Simulation summary

Mn6InGaC2 [P4/mmm, #123] was studied in DFT-PBE, where its V/N equals 11.7 Å3/atom.
Within PET-MAD-S 1.6 (machine-learned potential), α-WO3 [P4/nmm, #129] is found to have a V/N of 13.9 Å3/atom. When it is measured, the volume is 13.83 Å³/atom (diffraction).
B2 IrAl [Pm-3m] (at 6 GPa) was studied in DFT-PBE, where its V/N equals 13.4 Å3/atom.
LiInSe2 [P-4m2, #115] was studied in optB88-vdW, where its V/N equals 26.7 Å3/atom.